Calculated properties

Calculations on vaterite LuBO₃ [C2/c, #15] with a calculation of Ce³⁺'s light (PBEsol ΔSCF and a learned potential's force constants) yield a width of each of Ce³⁺'s two emission bands at 300 K of 169 meV.